At the PBE level, a free-standing 2D crystal of ZnCl$_{2}$ shows an ionization potential (IP) of 7.87 eV.
At the LDA level, BaPd$_{2}$As$_{2}$ (space group C2/m) (in the BaNi$_{2}$As$_{2}$ lattice) shows a near-Fermi-level density of states (DOS, window half-width ≈ 0.2 eV) of 0.626 states/eV per atom.
At the r2SCAN level, GaAl$_{2}$N$_{3}$ (space group C222) (7.5 GPa) shows a harmonic average of the effective mass of holes over crystal directions of 0.652 mₑ.
At the SevenNet-l3i5 (machine-learned potential) level, Ta2NbSi6 (space group C222) (at 7.5 GPa) shows a mean atomic volume of 14.2 Å^3/atom.
According to PBE, TaNbCo$_{3}$Ga (space group P$\bar{6}$m2) (under uniaxial strain of -2.4% in the [0001] direction) has a near-Fermi-level density of states (DOS, window half-width ≈ 0.4 eV) of 1.232 states/eV per atom, a strain energy of 6.868 meV per atom and a uniaxial stress (+ tensile, − compressive) of -6.848 GPa.
At the GW (G0W0 from PBEsol) level, TiGe (space group F$\bar{4}$3m) shows a computed E$_{g}$^dir of 0.393 eV.
At the PBEsol level, ε-TiH2 (space group I4/mmm) (remark: doubtful) shows a ⟨v$_{F}$⟩ of 2.405 10⁵ m/s.
According to PBE, GeSi2 (space group P3m1) (-3% uniaxial strain along [0001], other dimensions held) has a strain energy of 10.91 meV per atom and a uniaxial stress (+ tensile, − compressive) of -5.460 GPa.
According to LDA (VWN), hexagonal Ni2In (space group P63/mmc) (at 6 GPa) (remark: doubtful: the average over energy may be far from the value at the Fermi level itself, and can even change the other way) has a near-Fermi-level density of states (DOS, window half-width ≈ 0.2 eV) of 0.624 states/eV per atom.
According to r2SCAN, rock-salt AlN has a mean atomic volume of 8.2 Å^3/atom. Measurements on AlN (P63mc) find a volume of 10.43 Å³/atom (diffraction).
At the PBE+U level, Ti2N2O (space group Imm2) (on the lattice of Ge2N2O) shows a harmonic average of the effective mass of holes over crystal directions of 2.232 mₑ.
According to vdW-DF, Au$_{6}$AsPO$_{8}$ (space group P23) (in the Ag$_{6}$AsPO$_{8}$ lattice) (remark: doubtful) has a near-Fermi-level density of states (DOS, window half-width ≈ 0.4 eV) of 0.278 states/eV per atom.